With GW (G₀W₀@PBE), we obtain for SnGeSe2 (Pmc21) a calculated band gap of 0.9 eV.

With HSE, we obtain for HfTi3O8 (C2/m) (+1.5% uniaxial strain along [001]) a calculated band gap of 3.4 eV.

With LDA, we obtain for TiTaC2 (Pmmn) (+1.6% uniaxial deformation along [100]) a calculated band gap of 0.0 eV.

Calculations on beta-tellurium(VI) oxide (+3.38% shear, axes [0001] and [11-20]) with HSE06+D3(BJ) yield a calculated band gap of 2.7 eV. Measurements on unstrained TeO3 (VF3-type rhombohedral (phase I, beta-TeO3), R-3c) find a band gap of 3.25 eV (powder).